Computed values

Li6CaBr8 (Fm-3m) was studied in HSE, where its calculated band gap equals 5.99 eV.
GeIBr (Pnma) was studied in r2SCAN+rVV10, where its net moment equals 0.00 μB per atom.
Sc6RhTe2 (P-62m) was studied in r²SCAN, where its net moment equals 0.11 μB per atom.
LiClF2 (C2/m) was studied in r2SCAN+rVV10, where its density equals 2.65 g/cm³ and its cohesive energy equals 2.96 eV/atom.
YIr3Ga2 (P6mm) was studied in r²SCAN, where its volume equals 17.1 Å³ per atom.
sulvanite-type Cu3TaS4 was studied in r²SCAN, where its density-of-states mass of the electrons equals 2.95 mₑ, its electron mass in the lightest direction equals 1.26 mₑ, its electron mass in the heaviest direction equals 1.26 mₑ, its electrons' distance to the next band at their edge equals 0.67 eV, its density-of-states mass of the holes equals 2.29 mₑ and its hole mass in the lightest direction equals 0.99 mₑ.
Ta2NbN5 (Cmcm) was studied in r²SCAN, where its net moment equals 0.00 μB per atom.
Ba(SeH)2 (P-1) was studied in r2SCAN+rVV10, where its net moment equals 0.00 μB per atom.
TlRa2AgTe4 (I-42m) was studied in r²SCAN, where its density equals 7.39 g/cm³, its energy above competing phases equals 77 meV/atom and its cohesive energy equals 3.15 eV/atom.
Rb2AgNbTe4 (Fddd) was studied in HSE, where its calculated least direct gap equals 1.91 eV and its calculated band gap with spin-orbit coupling equals 1.73 eV.
Within PBEsol, quasi-harmonic to first order, Ca2MgNi3N3 (P4_2/mmc) is found to have a mean linear thermal expansion at 300 K by PBEsol of 8.8 10⁻⁶/K, a mean linear thermal expansion from 300 to 1000 K by PBEsol of 10.2 10⁻⁶/K, a mean Grüneisen parameter at 300 K by PBEsol of 1.17 and a thermal pressure coefficient at 300 K by PBEsol of 2.93 MPa/K.
Within r2SCAN with independent particles and G0W0's gap, where absorption reaches 1 per μm, As8O11 (P-1) (remark: by direct transitions alone, 0.11 eV above the indirect gap) is found to have a photon energy at which absorption reaches 1 per μm of 4.63 eV.
Within HSE, WO2Cl2 (Imm2) is found to have a calculated least direct gap of 2.89 eV. Experiment gives WO2Cl2 (Cc) a band gap of 2.8 eV (UV-vis diffuse reflectance).
Within r²SCAN, Na2LiScH6 (R3) is found to have an energy of formation of -0.33 eV per atom.
Within DD-RSH-CAM, Ca5Si2N6 (C2/m) is found to have a calculated excess of the least direct gap over the band gap by DD-RSH-CAM of 0.15 eV.
Within r²SCAN, CeRuC2 (Amm2) is found to have a density of 7.84 g/cm³, a cohesive energy of 6.64 eV/atom and a states at Fermi level of 0.362 per eV per atom.